Simulation summary

formula; space group; system; theory; theoretical largest Eg near the Fermi energy [eV]; theoretical electronic gap between occupied and empty levels [eV]; lab value
ordered Ge0.4Si0.6; Cm, no. 8; Sb substituting for Si (site 4 of 6), 1 of 18 replaced; GFN1-xTB (tight binding); 0.328; 0.000; -
cubic boron arsenide; -; -; DFT (PBEsol); 1.079; 1.079; band gap 1.83 eV (zincblende, single crystal, UV-Vis transmission)